## AuHf2Rh2(100) surface in P4/mbm, tetragonal, 7.4 Å thick
HLE17 results
theoretical band gap Eg: 0.00 eV

## PPd6Sn2 in P31m, trigonal, neutral carbon interstitial (C_i), vs. pure elements, 27 atoms/cell
r²SCAN+D3(BJ)-ATM+SOC results
remark: doubtful: it includes the strain energy of another functional's geometry
ΔEf: 3.67 eV

## Ir5MgMo4 in P4/mmm, tetragonal
DFT (r2SCAN) results
remark: doubtful
density of states within about 0.4 eV of the Fermi energy: 0.610 states/eV per atom

## fluorite calcium fluoride, oxygen on the fluorine site (O_F), x_O = 3.12%
sX-LDA results
remark: doubtful: the run may have ended in a false, metastable or unconverged electronic or spin state
theoretical max. energy gap near EF: 4.743 eV
theoretical HOMO-LUMO gap: 1.492 eV
experiment: undoped CaF2 (Fm-3m): band gap = 11.8 eV

## Co3Ta4 in P6/mmm, hexagonal, neutral missing tantalum atom (v_Ta) (15-fold site), 28-atom supercell
hybrid DFT (HSE06) results
density of states within about 0.4 eV of the Fermi energy: 0.517 states/eV per atom

## wolframite-type magnesium molybdate
PET-OMat-S (machine-learned potential) results
Voigt–Reuss–Hill shear modulus: 42.97 GPa
VRH Young's modulus: 115.8 GPa
νH: 0.347

## D0c AlPt3, lithium on the aluminum site (Li_Al), x_Li = 12.5%
DFT (r2SCAN) results
lattice parameter along the a axis: 5.492 Å
c lattice constant: 7.777 Å
mean dopant-site bond length (CN = 12): 2.758 Å
relative change in volume per atom: -0.629 %

## Co5IrSc6 in Cmmm, orthorhombic
DFT (PBEsol) results
net magnetic moment μ: 0.03 Bohr magnetons per atom

## Ni3Sb2As2 in P21/c, (010) surface, 6.4 Å film
HISS results
remark: doubtful: it includes the strain energy of another functional's geometry
surface energy: 0.98 J/m²

## Al2As7Ga4In in R3m, rhombohedral, neutral aluminum-on-arsenic antisite defect (Al_As) (site 5 of 7), 42-atom supercell
DFT (PBEsol) results
remark: doubtful: the moment doesn't fit the electron count, so bands are partly filled on this k-mesh
total spin moment per cell: 0.990 μB
max. atomic spin moment ms: 0.114 μB

## NbNi2(10-10) surface in P63/mmc, hexagonal, 8.2 Å thick
hybrid DFT (HSE06) results
remark: doubtful: it includes the strain energy of another functional's geometry
surface energy: 2.31 J/m²

## α-silicon nitride, cadmium on the silicon site (Cd_Si) (site 2 of 2), 1/12 substitution
r²SCAN+D3(BJ)-ATM results
remark: doubtful: the cell isn't fully relaxed
substitution energy: 8.68 eV

## α-TeO2 in P41212
DFT (PBEsol) results
E_f: -1.06 eV per atom
experiment: formation enthalpy = -322.4 kJ/mol (298 K)

## Hf2Zn in I4/mmm
DFT (PBEsol) results
density of states within about 0.4 eV of the Fermi energy: 0.741 states/eV per atom

## CsHO in Pnma, orthorhombic
r²SCAN+rVV10 results
E_f: -1.47 eV per atom
experiment: CsHO (Cmcm): formation enthalpy = -100.2 kcal/mol (298 K)

## As2Ga3P(100) surface in C2, monoclinic, 17.8 Å thick
hybrid DFT (HSE06) results
theoretical minimum vertical band gap: 1.567 eV

## Fe2Pd8Sb in C2/m, (100) surface, 6.7 Å film
hybrid DFT (HSE06) results
net magnetic moment μ: 0.75 Bohr magnetons per atom

## Rb2ThCl2I4 in C2/m, neutral Rb vacancy, 36-atom cell
DFT (r2SCAN) results
maximum host-atom displacement: 0.246 Å

## CaTi2O4 in Cmcm, Fe substituting for Ca, 1 in 6
DFT (r2SCAN) results
remark: doubtful: the cells may be in different spin or electronic states, so their differences needn't come from the stated change
density of states within about 0.4 eV of the Fermi energy: 0.309 states/eV per atom

## LaNi2SnP in P4/nmm, (100) surface, 4.3 Å film
DFT (r2SCAN) results
remark: doubtful
density of states within about 0.2 eV of the Fermi energy: 0.778 states/eV per atom

## Li3Tl in Fm-3m, neutral Li vacancy (next to 4 Li and 4 Tl), 32-atom cell
DFT (r2SCAN) results
mean radial displacement of the defect's first coordination shell (positive outward): -0.168 Å
maximum host-atom displacement: 0.350 Å

## SrMg2Ag4 in I4/mmm, (100) surface, 7.2 Å film
BLYP results
vacuum work function: 3.67 eV

## La2NiS(001) surface in Cmcm, orthorhombic, 4.1 Å thick
DFT (r2SCAN) results
vacuum work function: 2.46 eV

## MoO2Rb2S2 in C2/c, monoclinic, vanadium on the molybdenum site, 1/4 substitution
BLYP+U results
total spin moment per cell: 1.003 μB
max. atomic spin moment ms: 0.291 μB